Simulation summary

With hybrid DFT (HSE06), we obtain for RuAl₅ in P2/m a density of states within about 0.2 eV of the Fermi energy of 0.297 states/eV per atom.
With hybrid DFT (HSE06), we obtain for HgPb₃S₄ in P-43m a harmonic mean of the directional hole effective masses of 0.781 m_0.
With DFT (r2SCAN), we obtain for CsMg₄PAs₂ in P4/mmm (P = 1.5 GPa) (remark: without LO-TO splitting) a highest-frequency Γ mode without LO–TO splitting of 333 cm-1.
With PET-OMat-S (machine-learned potential), we obtain for MoRh₃Al₂ in P4/mmm an elastic constant C44 of 144.0 GPa, a Poisson's ratio (Voigt–Reuss–Hill average) of 0.263, a polycrystalline longitudinal sound velocity of 6.409 km/s, a transverse acoustic velocity vT in polycrystalline form of 3.636 km/s and a Debye temperature ΘD from the average sound velocity of 500.7 K.
With PET-OMat-S (machine-learned potential), we obtain for Mg₃Sc₃Pt₂ in P-62m (remark: without LO-TO splitting) a highest-frequency Γ mode without LO–TO splitting of 288 cm-1.
Calculations on Ti₂RuSi₂ in C2/m with HISS yield an atomic volume of 14 A^3/atom.
Calculations on ZnGaSnBi₂Sb in Imm2 with DFT-PBEsol yield a highest phonon frequency at q = 0 for the cell used in the calculation of 198.7 cm-1 and a mixing enthalpy with respect to Imm2 ZnGaSnSb₃ and Imm2 ZnGaSnBi₃ of -2.672 meV/atom.
Calculations on CsTiO₆Cl in P312 with DFT (r2SCAN) yield a lowest ω_opt(Γ) (< 0 if imaginary) of 59.14 cm-1, a direction-averaged optical dielectric constant of 3.610 and an isotropically averaged refractive index n(λ → ∞) of 1.900.
Calculations on Fr₂Li₃Br₅ in C2/m with PET-MAD-S 1.6+D3(BJ) (machine-learned potential) yield an atomic volume of 31 A^3/atom.
With N12, we obtain for ordered Na₀.₅Li₀.₅AuPbTe₂ in P2 an electron band mass of 0.23 m_0.
Calculations on bismuth sulfide bromide (BiSBr) in P-1 with r2SCAN+D3(BJ) yield an atomic volume of 28 A^3/atom. When BiSBr (Pnma) is measured, the volume is 26.00 Å³/atom (diffraction).
With SevenNet-l3i5 (machine-learned potential), we obtain for ordered ZnSn₀.₅Si₀.₅As₁.₅P₀.₅ in P1 a formation enthalpy of -0.2 eV per atom.
With DFT (LDA), we obtain for HfTiMoCo in P4mm (lattice fixed to that of HfTiMoPt) a density of states within about 0.2 eV of the Fermi energy of 1.019 states/eV per atom, a ⟨vF⟩ of 2.875 10⁵ m/s and a maximum local spin moment of 0.000 μ_B.
Calculations on YScIn₂N₄ in P4mm with DFT (LDA) yield an electron band mass of 0.29 m_0.
With DFT (r2SCAN), we obtain for magnesium aluminum oxide spinel in Fd-3m ((110) in-plane biaxial strain of -3%) an E_strain of 23.55 meV/atom and a mean biaxial stress (tension positive) of -13.22 GPa.
Calculations on Ag₂AlBS₄ in I-4 ((001) in-plane biaxial strain of -0.75%) with PBEsol0 yield a calculated direct band gap of 4.013 eV.